Within r2SCAN+rVV10, the (0 1 0) surface plane of scandium nickel arsenide (Sc2NiAs) [Amm2] (t_film = 3.7 Å) is found to have an electronic density of states near the Fermi level (within about 0.2 eV) of 1.068 states/eV per atom.

A neutral V-on-Hf antisite (site 2 of 2) in Hf2TiVO8 [Pmmm] (36-atom cell, from the pure elements) was studied in PBEsol, where its formation enthalpy equals 3.33 eV.

Within HSE06, Cu substituting for Pt (Cu_Pt) (site 2 of 3) in Sr2Pt4Zn3Al intermetallic [P-4m2] (x_Cu = 25%) is found to have an electronic density of states near the Fermi level (within about 0.4 eV) of 0.344 states/eV per atom.

The (11-20) surface plane of CaPtAl2 intermetallic [R3m] (t_film = 6.5 Å) was studied in r2SCAN+SOC (remark: doubtful: it includes the strain energy of another functional's geometry), where its surface energy γ equals 1.25 J m⁻².

The (1 0 0) surface plane of Fe4ZnGa intermetallic [C2/m] (t_film = 7.0 Å) was studied in HSE06, where its calculated electronic band gap equals 0.00 eV.

Within r2SCAN, Ir3Sn intermetallic [P4/mmm] is found to have a density of 18.59 g cm⁻³, a mean nearest-neighbour (NN) spacing of 2.800 angstrom and an average distance from Sn to its 8 nearest neighbors of 2.800 angstrom.

A (10-10) surface slab of Sc3Ru2NiSn3 intermetallic (slab thickness of about 13 Å, indexed in the ordered cell, Sc atoms nearest the surface replaced with Hf) was studied in HISS+SOC, where its calculated electronic band gap equals 0.00 eV.

A neutral vacancy on the Se sublattice (V_Se) (site 2 of 2) in ordered SnS1.2Se0.8 [P-3m1] (cell size N_atoms = 45) was studied in HISS, where its calculated widest DOS gap near the Fermi level E_F equals 1.013 eV and its calculated E_gap (HOMO-LUMO) equals 1.013 eV. In experiments on undoped SnS1.2Se0.8 (alloy, P-3m1), the optical gap is 1.71 eV (300 K, piezoreflectance).